Computed values

DFT-PBEsol gives monoclinic TaNb$_{3}$Se$_{8}$ (P2/m) ([100] axis strained uniaxially by +0.75%) an electronic DOS in a window of about ±0.4 eV centered on the Fermi energy of 0.642 states/eV per atom.
PET-OMat-S (machine-learned potential) predicts that LiNbO3-type LiTaO$_{3}$ ([0001] axis strained uniaxially by +0.8%) has an atomic volume of 11 Å³ per atom. As measured, unstrained LiTaO3 (R3c) has a volume of 10.57 Å³/atom (293 K, diffraction).
PW91 gives tetragonal RuCoAl$_{2}$ (I4/mmm) ([100] axis strained uniaxially by +1%) (remark: doubtful) an electronic DOS in a window of about ±0.2 eV centered on the Fermi energy of 0.538 states/eV per atom.
DFT-PBEsol gives Zr5CuSn3 (P63/mcm) (-3% uniaxial strain along [11-20], other dimensions held) an electronic DOS in a window of about ±0.4 eV centered on the Fermi energy of 0.733 states/eV per atom, an elastic strain energy of 15.51 meV/atom and a uniaxial normal stress (compression negative) of -7.919 GPa.
DFT (LDA) gives orthorhombic InBPAs (P222$_{1}$) an energy relative to the ordered Pm structure of -3.890 meV/atom.
DFT-PBEsol gives YAlO3 (R-3c) (+2.25% biaxial strain in the (0001) plane) (remark: doubtful) a min. optical phonon freq. at Γ (imag. as negative) of 56.72 cm⁻¹.
GLLB-SC gives rhombohedral Ti$_{2}$Pt$_{2}$GeSi (R3m) ((11$\bar{2}$0) in-plane biaxial strain of +2%) a hole effective mass m$_{h}$* harmonically averaged over directions of 0.651 m_e.
DFT-PBE gives tetragonal Ta$_{2}$RuFe (P4/mmm) an atomic volume of 15 Å³ per atom.
SevenNet-l3i5 (machine-learned potential) predicts that Cd2OFCl (Cmme) has a bulk modulus K of 38 GPa.
DFT-PBEsol gives TiTa (Pm-3m) (remark: doubtful: it includes the strain energy of another functional's geometry) an energy relative to the P$\bar{6}$m2 phase of -49.20 meV/atom.
DFT-PBE predicts that orthorhombic SrTiO$_{3}$ (Imma) ((001) in-plane biaxial strain of -0.8%) has a longest Ti bond length in the first coordination shell of 1.972 Å and a lattice strain perpendicular to the (001) planes of 0.506 %.
DFT-PBEsol predicts that monoclinic HfW$_{5}$N$_{6}$ (C2/m) has a ΔE$_{f}$ of -0.4 eV per atom.
DFT-PBEsol gives cubic SrSnO$_{3}$ (Pm$\bar{3}$m) (under an applied pressure of 7.5 GPa) a CBM effective mass of 0.20 m_e.
DFT-PBE predicts that rhombohedral Mg$_{3}$GaAlO$_{6}$ (R3m) has a CBM effective mass of 0.33 m_e.
DFT-PBEsol gives trigonal InGaAlN$_{3}$ (P3m1) ((0001) in-plane biaxial strain of +2.25%) a lattice strain perpendicular to the (0001) planes of -1.344 %.
rVV10 gives monoclinic AlB$_{2}$N$_{2}$Sb (Cm) a ΔE$_{f}$ of -0.2 eV per atom.
DFT-PBE gives orthorhombic Li$_{2}$VNbO$_{6}$ (Amm2) (remark: doubtful) a CBM effective mass of 5.55 m_e.
DFT-PBE predicts that Mg2ZnO3 (P-3m1) (-3.6% uniaxial strain along [0001], other dimensions held) has an average nearest-neighbor distance of 2.103 Å, a distance from zinc to the closest atom in its first coordination shell of 2.140 Å and a longest Zn bond length in the first coordination shell of 2.140 Å.
HSE06@PBE gives SnO2 (P-3m1) a calculated direct gap E$_{g}$,dir of 3.337 eV. Experiment gives SnO2 (rutile, P42/mnm) a band gap of 3.5 eV.
PET-OMAD-S (machine-learned potential) gives rhombohedral Cd$_{6}$P$_{3}$As (R$\bar{3}$m) a ΔE$_{f}$ of 0.1 eV per atom.
DFT-PBE gives Ga2AlPAs2 (I-4m2) a CBM effective mass of 0.07 m_e.
SevenNet-l3i5 (machine-learned potential) gives Ta2NbN3 (P-62m) (+1% uniaxial strain along [0001]) an elastic strain energy of 1.726 meV/atom and a uniaxial normal stress (compression negative) of 4.755 GPa.
DFT (r2SCAN) predicts that orthorhombic HfSn$_{3}$O$_{8}$ (C222) has a min. optical phonon freq. at Γ (imag. as negative) of 105.8 cm⁻¹, a mean electronic dielectric constant ε$_{∞}$ of 3.758 and a polarization-averaged long-wavelength refractive index of 1.938.
PET-OMat-S (machine-learned potential) predicts that orthorhombic AgCuS (Cmcm) (under an applied pressure of 5 GPa) has an atomic volume of 17 Å³ per atom. As measured, AgCuS (Cmcm) at ambient pressure has a volume of 18.00 Å³/atom (diffraction).